We ran DFT-LDA on GeZrO3 (space group P4mm) and found that its computed energy gap is 1.38 eV. When MoVGaC (space group P-3m1) is calculated with hybrid DFT (HSE06), the computed energy gap is 0.00 eV. When TiSb3P (space group Pm) (+2% uniaxial strain along [010]) is calculated with DFT (r2SCAN), the computed energy gap is 0.00 eV. We ran hybrid DFT (HSE06) on BaSrCaFeS6 (space group P42/mmc) and found that its computed energy gap is 0.00 eV. We ran PBEsol+DMFT on lanthanum cuprate (La2CuO4) (space group Cmce) (-3% biaxial strain in the (001) plane) and found that its computed energy gap is 1.26 eV. We ran hybrid DFT (HSE06) on Cu2HfSSe2 (space group C2/m) (-1.2% uniaxial strain along [010]) (remark: doubtful: the k-points may have missed a band edge, or a crossing of bands) and found that its computed energy gap is 1.49 eV. We ran DD-r2SCANH on AlGaTe2 (space group Cm) (-1.5% biaxial strain in the (001) plane) and found that its computed energy gap is 1.78 eV. When CaMgPb2P4 (space group C2) is calculated with CAM-B3LYP, the computed energy gap is 3.38 eV. We ran DFT (r2SCAN) on vacancy-ordered double perovskite Rb2SeBr6 (space group Fm-3m) (at 8 GPa) and found that its computed energy gap is 1.45 eV. We ran DFT (PBEsol) on GdRu2GeSi (space group I4mm) and found that its computed energy gap is 0.00 eV. When a freestanding sheet of SnGeS3 (+2% biaxial strain in its plane) is calculated with SCAN, the computed energy gap is 2.31 eV. When Fe8Au (space group Immm) (spins ferromagnetic) is calculated with HSE03, the computed energy gap is 0.00 eV. We ran DFT-LDA on Y4Hf3Si3O18 (space group Cm) and found that its computed energy gap is 3.68 eV. Measurements on unstrained C18H10Cl2O2S2 (P-1) find an optical gap of 2.08 eV (295 K, optical spectroscopy). When C18H10Cl2O2S2 (space group P-1) (-3.6% uniaxial strain along [100]) is calculated with HSE06+D3(BJ), the computed energy gap is 1.98 eV. We ran TASK on trifluoroiodomethane (CIF3) (space group Cmc2_1) and found that its computed energy gap is 4.52 eV. We ran LMBJ on Pb2LaNbO6 (space group C2/m) and found that its computed energy gap is 3.11 eV. We ran MS1 on Rb4BeAsP (space group P1) and found that its computed energy gap is 1.36 eV. We ran DFT (PBEsol) on InB4P5 (space group R3m) and found that its computed energy gap is 0.00 eV. When CaPd4In2Sn (space group R-3m) is calculated with DFT (r2SCAN), the computed energy gap is 0.00 eV. We ran N12-SX on Cu2SiSe3 (space group Cc) and found that its computed energy gap is 1.46 eV. We ran DFT (PBEsol) on Y8Te3 (space group C2/m) (+1% biaxial strain in the (100) plane) and found that its computed energy gap is 0.00 eV. We ran MS0 on CrCu3 (space group Pmmn) (+2% biaxial strain in the (001) plane) and found that its computed energy gap is 0.00 eV. When Pb2CdS2Se (space group Imm2) (+1.5% shear strain between [001] and [100]) is calculated with GW (G₀W₀@HSE06), the computed energy gap is 1.28 eV. When VIr4Co3 (space group I4/mmm) is calculated with v2-sregTM (remark: doubtful), the computed energy gap is 0.00 eV.